Calculated properties

AM05 gives the fluorite-type PtSn2(111) surface (space group Fm-3m) (11.2 Å film) a work function of 4.1 eV.
revPBE predicts that the (100) surface of V2Al5 (space group P4/mbm) (4.5 Å film) (remark: doubtful: it includes the strain energy of another functional's geometry) has a surface energy per unit area of 2.0 J m⁻².
DFT (PBEsol) gives a neutral Hf monovacancy in ordered Hf0.75Ti0.25N (space group Pm-3m) (32-atom cell) a N(E) within ~0.4 eV of EF of 0.346 states/eV per atom.
DFT (PBEsol) gives the NiPtV(010) surface (space group Imm2) (3.7 Å film) (remark: doubtful: it includes the strain energy of another functional's geometry) a surface energy per unit area of 3.0 J m⁻².
DFT (r2SCAN) predicts that a 2D sheet of SeTeW (remark: doubtful) has an ionization energy of 5.5 eV.
hybrid DFT (HSE06) gives the titania(010) surface (space group Pnma) (7.4 Å film) a computed minimum direct band gap of 5.008 eV. Measurements on bulk TiO2 (anatase, I41/amd) find a smallest direct gap of 3.5 eV.
HSEsol gives the (0001) surface of ecandrewsite (zinc metatitanate) (9.2 Å film) an ionization energy of 7.5 eV.
DFT (PBEsol) gives a neutral Ge monovacancy in a sheet of GeSb2SeTe3 (28-atom cell) (remark: doubtful) a work function of 5.9 eV.
DFT (r2SCAN) predicts that a neutral O monovacancy (next to 1 V) in HfO4V (space group Pmn21) (24-atom cell) (remark: doubtful: a label or description may not fit the structure that was computed) has a net spin magnetization integrated over the cell of 6 Bohr magnetons and a largest atomic spin magnetic moment of 1.672 Bohr magnetons.
DFT (PBEsol) gives Ge5Sn (space group I-4m2) a volume of 25 Å^3/atom.
DFT (r2SCAN) gives a neutral Mo monovacancy (site 2 of 2) in molybdenum mononitride (space group P63/mmc) (32-atom cell, Mo-rich) (remark: doubtful: it includes the strain energy of another functional's geometry) a formation energy E_f of -0.3 eV.
AM05+U gives Ba substituting for K in perovskite KNiF3 (space group Pm-3m) (25% Ba) a largest atomic spin magnetic moment of 1.651 Bohr magnetons.
DFT-LDA gives a neutral Te monovacancy (next to 3 Ta) in ordered Ta0.5Nb0.5Te2 (space group P-6m2) (24-atom cell) (remark: doubtful) a N(E) within ~0.4 eV of EF of 0.753 states/eV per atom.
PET-OMAD-S (machine-learned potential) gives B2 CuY a longitudinal wave velocity of the polycrystalline aggregate of 4.312 km s⁻¹, a polycrystalline shear wave velocity of 2.311 km s⁻¹ and a Debye temperature from elastic constants of 282.7 K. When CuY (Pnma) is measured, the Debye temperature is 260 K (calorimetric, calorimetry 2-80 K).
DFT (PBEsol) gives Al6AsP3Sb2 (space group C2) (remark: doubtful) a hole eff. mass (directional harmonic avg.) of 0.257 m_0.
DFT (PBEsol) gives a (111) film of Sc3In (about 8 Å thick, with Mg for the outermost In) a computed energy band gap of 0.0 eV.